When NbMnFe4 (space group P-6m2) is calculated with SevenNet-l3i5 (machine-learned potential), the volume per atom is 12.6 Å³/atom.

We ran MACE-MPA-0 (machine-learned potential) on VAlO3 (space group Pnma) (remark: doubtful: it relaxed to a cell whose proportions differ from the given one's by over 8%) and found that its volume per atom is 9.2 Å³/atom.

Measurements on PbSe (Fm-3m) find a volume of 28.71 Å³/atom (diffraction). We ran MS2 on rock-salt PbSe (space group Fm-3m) and found that its volume per atom is 28.9 Å³/atom.

We ran PET-OMAD-S (machine-learned potential) on Sr3HfTiO7 (space group I4mm) (+1% biaxial strain in the (110) plane) and found that its volume per atom is 13.8 Å³/atom.

When Fe3NiAs4 (space group Pm) is calculated with DFT (PBEsol), the volume per atom is 13.1 Å³/atom.

We ran PET-OMat-S (machine-learned potential) on CeOTe (space group P3m1) (+1.6% biaxial strain in the (11-20) plane) and found that its volume per atom is 25.9 Å³/atom.

We ran rev-vdW-DF2 on NbTi2S6 (space group P-3m1) (at 3 GPa) and found that its volume per atom is 17.7 Å³/atom.

We ran r2SCAN meta-GGA on ordered PdSi0.25Ge0.75 (space group I4mm) (-2.4% uniaxial strain along [100]) and found that its volume per atom is 15.2 Å³/atom.

In experiments on Mg2Sn (Fm-3m), the volume is 25.80 Å³/atom (diffraction). When antifluorite Mg2Sn (space group Fm-3m) is calculated with DFT (PBEsol), the volume per atom is 25.6 Å³/atom.

When SnZrSSe3 (space group Pm) is calculated with r2SCAN+D3(BJ), the volume per atom is 25.5 Å³/atom.

We ran SevenNet-0 (machine-learned potential) on CoNiSn2 (space group Pmma) and found that its volume per atom is 17.3 Å³/atom.

We ran PW91 on rock-salt SnP (space group Fm-3m) and found that its volume per atom is 22.0 Å³/atom.

When ordered Mo0.5W0.5N (space group P-6m2) (+1% biaxial strain in the (0001) plane) is calculated with PET-OMat-S (machine-learned potential), the volume per atom is 10.4 Å³/atom.

We ran rigid-ion Morse (force field) on Sn2SiGeO8 (space group Pmmm) (-1% biaxial strain in the (001) plane) and found that its volume per atom is 10.3 Å³/atom.

We ran DFT (PBE) on Hf3Al3C5 (space group P6_3/mmc) and found that its volume per atom is 12.0 Å³/atom.

In experiments on MgO (Fm-3m), the volume is 9.34 Å³/atom (diffraction). When wurtzite MgO (space group P63mc) is calculated with DFT (PBE), the volume per atom is 12.2 Å³/atom.

When Na2La2Cr3O10 (space group Immm) is calculated with PBE+U, the volume per atom is 12.1 Å³/atom.

We ran PET-MAD-S 1.6 (machine-learned potential) on Mo6C5 (space group C2/m) (-0.8% biaxial strain in the (001) plane) and found that its volume per atom is 11.3 Å³/atom.

We ran WC on Hg3Zn3SeTe5 (space group P3m1) and found that its volume per atom is 29.9 Å³/atom.

We ran rigid-ion Morse (force field) on BaSrZr2O6 (space group Pmm2) (-3% uniaxial strain along [100]) (remark: doubtful) and found that its volume per atom is 14.3 Å³/atom.

In experiments on MgS (Fm-3m), the volume is 17.61 Å³/atom (diffraction). We ran MACE-MPA-0 (machine-learned potential) on wurtzite MgS (space group P6_3mc) and found that its volume per atom is 23.2 Å³/atom.

In the lab, unstrained In2Te3 (F-43m) shows a volume of 35.18 Å³/atom (diffraction). When In2Te3 (space group Imm2) (+2% uniaxial strain along [001]) is calculated with PBE+D3(BJ), the volume per atom is 35.8 Å³/atom.

When HfTe2 (space group P-3m1) (-1.2% uniaxial strain along [0001]) is calculated with rev-vdW-DF2, the volume per atom is 30.4 Å³/atom.

When TlBr (Pm-3m) is measured, the volume is 31.52 Å³/atom (diffraction). We ran DFT (PBE) on cubic TlBr (space group Pm-3m) and found that its volume per atom is 33.1 Å³/atom.

When unstrained AgCuO2 (R-3m) is measured, the volume is 12.39 Å³/atom (diffraction). When AgCuO2 (space group C2/m) (-1% biaxial strain in the (001) plane) is calculated with DFT (PBE), the volume per atom is 12.9 Å³/atom.

In experiments on unstrained LuAu3Al7 (R-3c), the volume is 17.52 Å³/atom (diffraction). We ran PET-OMat-S (machine-learned potential) on LuAu3Al7 (space group R-3c) (-0.5% uniaxial strain along [11-20]) and found that its volume per atom is 17.9 Å³/atom.

Experiment gives VN (Fm-3m) a volume of 8.77 Å³/atom (diffraction). When WC-type VN (space group P-6m2) is calculated with optB88-vdW, the volume per atom is 8.7 Å³/atom.

When W5Ge3 (space group P63/mcm) (+2.25% biaxial strain in the (0001) plane) is calculated with PET-MAD-S 1.6 (machine-learned potential), the volume per atom is 15.7 Å³/atom.

We ran DFT (PBE) on Ga3SbSeTe5 (space group Cm) and found that its volume per atom is 31.3 Å³/atom.

Measurements on La3In (Pm-3m) find a volume of 32.88 Å³/atom (diffraction). When L12 La3In is calculated with DFT (PBE), the volume per atom is 32.7 Å³/atom.

We ran rVV10 on MnBr2 (space group C2/m) (+1.6% biaxial strain in the (001) plane) and found that its volume per atom is 27.3 Å³/atom.

We ran MACE-MPA-0 (machine-learned potential) on YSiGeNbS8 (space group I-4m2) (-2% biaxial strain in the (001) plane) and found that its volume per atom is 21.9 Å³/atom.